Calculations on gallium arsenide (GaAs) with r2SCAN+rVV10 yield a lattice thermal conductivity along the a axis at 300 K from the Boltzmann transport equation with r2SCAN of 45.97 W/mK, a b-axis κ_l at T = 300 K obtained by solving the BTE with the r²SCAN functional of 45.97 W/mK, a c-axis κ_lat at 300 K from first-principles Boltzmann transport (r²SCAN) of 45.97 W/mK, a phonon mean free path at 50% cumulative lattice thermal conductivity at 300 K (BTE, r2SCAN) of 214.7 nm, an average LTC at 300 K excluding isotope scattering, from r2SCAN Boltzmann transport calculations of 46.99 W/mK and a Γ_4ph/Γ_total of heat-carrying phonons at 300 K (r2SCAN, BTE) of 10.0 %. In the lab, it shows a thermal conductivity of 46 W/(m K) (typical value) and a thermal conductivity of 0.46 W/(cm K) (300 K).

Calculations on SrLiAs in Pnma, orthorhombic with TASK yield a calculated E_g^dir − E_g (TASK) of 0.00 eV.

With HSE06, we obtain for Cr4InS8 in F-43m, cubic a calculated bandgap energy of 0.00 eV.

With HSE06, we obtain for Al2Mg2Se5 in P-3m1, trigonal a calculated bandgap energy of 2.07 eV.

With perturbation theory (r2SCAN), we obtain for InBiSe3 in P21/m, monoclinic an ε_∞ used in AMSET of 11.6.

Calculations on BaSrZrNbO6 in F-43m with r2SCAN yield a bulk modulus B_0 of 175 GPa.

Calculations on orthorhombic molybdenum digermanide with r2SCAN yield a formation energy per atom of -0.15 eV/atom.

Calculations on calcium scandate (CaSc2O4) in Fd-3m, cubic with r2SCAN+U yield a formation energy per atom of -3.75 eV/atom.

With Boltzmann equation in the hybrid HSE06+D3, we obtain for HfNiBr6 in P-31c, trigonal (remark: without scattering by spins) a ratio of the largest to the smallest principal lattice thermal conductivity at 300 K calculated with the HSE06 hybrid functional of 2.99, a smallest principal value of the lattice thermal conductivity tensor at 300 K (HSE06) of 0.64 W/mK and an average lattice thermal conductivity at 300 K from the Boltzmann transport equation (HSE06) of 1.48 W/mK.

Calculations on Zn3Ag2Na in P6/mmm, hexagonal with r2SCAN, with independent particles yield a thin-film extinction coefficient (k) at λ = 365 nm of 2.74 and a refractive index n of the film at 365 nm of 1.03.

With Boltzmann equation in r2SCAN, we obtain for Cu3In2GaS6 in C2 a κ_L,max/κ_L,min (r2SCAN, 300 K) of 1.07, a minimum over directions of the r2SCAN lattice thermal conductivity (LTC) at 300 K of 6.65 W/mK, a mode-averaged phonon linewidth normalized by frequency at 300 K with the r2SCAN meta-GGA of 2.5 % and a direction-averaged lattice contribution to the thermal conductivity at 300 K from Boltzmann transport theory at the r2SCAN level of 6.85 W/mK.

With HSEsol, we obtain for chalcopyrite copper gallium sulfide in I-42d, tetragonal a calculated bandgap energy of 2.20 eV. When CuGaS2 (I-42d) is measured, the band gap is 2.4 eV (chalcopyrite).

With vdW-DF-cx, we obtain for In2ScSe4 in R-3m, rhombohedral a formation energy per atom of -0.84 eV/atom.

Calculations on Pd4Y3 in R-3, rhombohedral with r2SCAN with the coupling to phonons yield an electronic specific heat coefficient γ calculated with r2SCAN of 7.52 mJ/(mol K²).

Calculations on CdSnAsP in Cc with r2SCAN yield a crystal density of 5.21 g/cc, a decomposition energy (negative if stable) of 2 meV/atom and a crystal binding energy relative to isolated atoms of 2.82 eV/atom.

With r2SCAN+rVV10, we obtain for SnInNaO4 in Pmc21, orthorhombic a calculated bandgap energy of 2.44 eV.

Calculations on CuCd2GaTe4 in I-42m with r2SCAN+rVV10 yield a phonon thermal conductivity κ_ph in the direction where it is highest, from the Boltzmann equation with r2SCAN at 300 K of 4.54 W/mK.

With r2SCAN+rVV10, we obtain for chalcopyrite silver aluminum sulfide in I-42d, tetragonal a lattice thermal conductivity along the a axis at 300 K from the Boltzmann transport equation with r2SCAN of 1.17 W/mK, a b-axis κ_l at T = 300 K obtained by solving the BTE with the r²SCAN functional of 1.17 W/mK, a c-axis κ_lat at 300 K from first-principles Boltzmann transport (r²SCAN) of 1.00 W/mK, a phonon mean free path at 50% cumulative lattice thermal conductivity at 300 K (BTE, r2SCAN) of 5.1 nm, an average LTC at 300 K excluding isotope scattering, from r2SCAN Boltzmann transport calculations of 1.12 W/mK and a Γ_4ph/Γ_total of heat-carrying phonons at 300 K (r2SCAN, BTE) of 32.3 %.

Calculations on CsCl-type calcium telluride with PBE0 yield an average volume per atom of 30.1 A^3/atom. In experiments on CaTe (Fm-3m), the volume is 31.93 Å³/atom (diffraction).

Calculations on ZnAg3Sc4 in P4/mmm, tetragonal with r2SCAN yield an average volume per atom of 19.6 A^3/atom.

Calculations on GaMn7N2 in P4/mmm, tetragonal with r2SCAN (remark: the magnetic order is undecided) yield a maximum local moment m_max of 4.20 Bohr magnetons, a magnetisation μ_0M of 0.92 T, an unsigned degree of spin polarisation at E_F of 45 % and a ferromagnetic stabilization energy relative to the lowest competing magnetic order of -96 meV per magnetic atom. In the lab, Mn3.5Ga0.5N (alloy, perovskite, Pm-3m) shows a saturation moment per atom of 0.143 μB (0 K).

Calculations on In2TeSe in R3m, rhombohedral with r2SCAN+rVV10 yield a shear modulus of elasticity of 14 GPa and an E-modulus of 35 GPa.

With r2SCAN, we obtain for the In8SbAs7(100) surface in F-43m, cubic a surface energy γ of 0.70 J/m².

With r2SCAN, we obtain for Be4TeO7 in F-43m a magnetic moment per atom of 0.00 μ_B/atom.